First-principles data

rock-salt InSe (space group Fm-3m) | PET-MAD-S 1.6 (machine-learned potential) | B<sub>0</sub>: 52 GPa; vs experiment: bulk modulus = 51.2 GPa (rock-salt, high-pressure phase, extrapolated to zero pressure, powder XRD)
orthorhombic MgCo<sub>2</sub>O<sub>3</sub> (space group Cmc2<sub>1</sub>) | PBEsol | ΔH<sub>f</sub>: -1.32 eV atom⁻¹
MgZnCl4 (space group P-4m2), +2% uniaxial strain along [110], other dimensions held | LDA | strain energy per atom: 1.177 meV atom⁻¹ | uniaxial tensile stress (negative in compression): 0.842 GPa
A15 Nb<sub>3</sub>Pt, +2% (001) biaxial strain | PBE | DOS near E<sub>F</sub> (about ±0.2 eV): 1.268 states/eV per atom
tetragonal Ti<sub>2</sub>RuFe (space group P4/mmm) | MACE-MPA-0 (machine-learned potential) | volume: 13.8 Å³/atom
monoclinic CdInS<sub>2</sub>Cl (space group P2/m) | PBE | hole effective mass (harmonic mean over directions): 1.033 m₀
trigonal GaAl<sub>2</sub>P<sub>3</sub> (space group P3m1), -1.6% (0001) biaxial strain | PET-OMat-S+D3(BJ) (machine-learned potential) | volume: 19.8 Å³/atom
beta-copper(I) tetraiodomercurate(II) (space group I-42m), +2.4% biaxial strain in (100), no Poisson relaxation | PBEsol | hole effective mass (harmonic mean over directions): 0.394 m₀ | strain energy per atom: 4.055 meV atom⁻¹ | mean biaxial stress (tension positive): 0.869 GPa
NbWS<sub>2</sub>Se<sub>2</sub>, ultrathin sheet, uniaxially strained by -0.5% along a shortest lattice vector | PBEsol | unit-cell parameter a: 3.278 Å | unit cell dimension b: 5.724 Å | mean NN distance: 2.451 Å | thickness t measured between outermost atomic centres: 3.253 Å | shortest center-to-vertex distance in the W coordination polyhedron: 2.397 Å | longest W–neighbour distance in the first coordination sphere: 2.539 Å
rhombohedral LaScB<sub>2</sub>O<sub>6</sub> (space group R-3), ε_[11-20] = -0.75%, uniaxial | r2SCAN | unit-cell parameter a: 4.984 Å | c lattice constant: 16.57 Å | density: 4.234 g/cm3 | mean NN distance: 1.559 Å | shortest center-to-vertex distance in the Sc coordination polyhedron: 2.107 Å | longest Sc–neighbour distance in the first coordination sphere: 2.116 Å
Ge2Ga2O5 (space group P-3m1) | HSE06 | calculated band gap E<sub>g</sub>: 1.38 eV
orthorhombic In<sub>3</sub>GaP<sub>4</sub> (space group Amm2), -0.75% (001) biaxial strain | LDA | calculated band gap E<sub>g</sub>: 0.49 eV; vs experiment: In0.75Ga0.25P (P63mc): band gap = 1.6 eV (nanostructure, 10 K, photoluminescence assigned to band-to-band emission)
Ba2ZrSi2O8 (space group P4bm), +3% biaxial strain in the (001) plane | PBE | strain perpendicular to the (001) plane: -3.294 %
monoclinic ZrTi<sub>4</sub>N<sub>5</sub> (space group C2/m), -3% strain along [010], no Poisson relaxation | GFN1-xTB (tight binding) | strain energy per atom: 10.04 meV atom⁻¹ | uniaxial tensile stress (negative in compression): -13.97 GPa
VNbS<sub>4</sub>, ultrathin sheet, biaxially strained in plane by +4% | PBEsol | magnetization M: 0.21 Bohr magnetons per atom
monoclinic In<sub>2</sub>Ga<sub>3</sub>Al<sub>3</sub>N<sub>8</sub> (space group Pm), ordered Pm structure with 67% unlike-atom pairs | PET-OMat-S (machine-learned potential) | volume: 12.3 Å³/atom
tetragonal Fe<sub>7</sub>CoPdNi<sub>5</sub> (space group P4mm), -1% (001) biaxial strain | MACE-MPA-0 (machine-learned potential) | strain energy per atom: 1.602 meV atom⁻¹ | mean biaxial stress (tension positive): -2.260 GPa
trigonal GeSi<sub>3</sub> (space group P3m1), +1.2% (0001) biaxial strain | GFN1-xTB (tight binding) | effective mass of electrons: 0.31 m₀
Fe5Co4Pd (space group P4/mmm), +2% biaxial strain in the (001) plane | PBE | magnetization M: 2.14 Bohr magnetons per atom
Hf2ZrSiO8 (space group Cmmm) | LAK (remark: doubtful: it includes the strain energy of another functional's geometry) | ΔH<sub>f</sub>: -3.51 eV atom⁻¹
β-quartz germanium dioxide | RPBE | calculated direct band gap: 3.033 eV; vs experiment: GeO2 (rutile, P42/mnm): band gap = 4.68 eV
2H-ScCuO<sub>2</sub> (space group P6<sub>3</sub>/mmc) | PBE | static dielectric constant κ: 14.1
monoclinic HfSnS<sub>2</sub>Se<sub>2</sub> (space group P2/m), +3% (100) biaxial strain | LDA | strain energy per atom: 15.26 meV atom⁻¹ | mean biaxial stress (tension positive): 3.537 GPa
orthorhombic SnSiO<sub>4</sub> (space group Cmmm), +1% strain along [001], no Poisson relaxation | PBE (remark: without LO-TO splitting) | top zone-centre optical mode: 791 1/cm